Calculated properties

When SrMgPt2Zn(100) (I-4m2) (d_slab = 8.3 Å) is calculated with r²SCAN+SOC, the work function is 3.5 eV.
We ran DFT-r2SCAN on Mg3Y2Au2 (Cmmm) and found that its cell volume per atom is 24 Å³ per atom.
When Pb_Mg in Mg3Y3Au2Al (P31m) (1/9 substitution) is calculated with DFT-r2SCAN, the electronic density of states near the Fermi level (within about 0.4 eV) is 0.482 states/eV per atom.
We ran DFT-HSE06 on ScPdSi(001) (Pnma) (d_slab = 14.9 Å) (remark: doubtful: it includes the strain energy of another functional's geometry) and found that its surface energy is 2.0 J/m^2.
When Zr4NbPd3(110) (P4/mmm) (d_slab = 12.0 Å) is calculated with DFT-PBEsol, the electronic density of states near the Fermi level (within about 0.2 eV) is 1.164 states/eV per atom.
We ran DFT-HSE06 on the (11-20) surface of Sr3Ca5 (R-3m) (4.0 Å film) (remark: doubtful) and found that its electronic density of states near the Fermi level (within about 0.2 eV) is 1.445 states/eV per atom.
When Cu2VSe4 (P-42m) is calculated with vdW-DF (remark: doubtful: it includes the strain energy of another functional's geometry), the ΔE_f is -0.3 eV/atom.
When a neutral Ti-on-Te antisite (site 2 of 4) in Hf3TiSe4Te4 (P3m1) (36-atom cell) is calculated with r²SCAN+D3(BJ), the mean outward NN displacement Δr around the defect is 0.005 Å and the maximum displacement of a host atom from its unrelaxed position is 0.135 Å.
We ran PET-MAD-S 1.6+D3(BJ) (machine-learned potential) on Sb2Se2Te (C2/m) and found that its cell volume per atom is 29 Å³ per atom. As measured, Sb2Se2Te (R3m) has a volume of 28.79 Å³/atom (diffraction).
When CdSnO2(100) (P2_1/m) (d_slab = 11.9 Å) is calculated with r²SCAN+D3(BJ)-ATM (remark: doubtful: it includes the strain energy of another functional's geometry), the surface energy is 0.7 J/m^2.
We ran r²SCAN+rVV10 on NiSeS (P2_13) and found that its electronic density of states near the Fermi level (within about 0.4 eV) is 0.687 states/eV per atom.
We ran DFT-PBEsol on HfPo(001) (Fm-3m) (d_slab = 8.9 Å) and found that its surface energy is 0.3 J/m^2.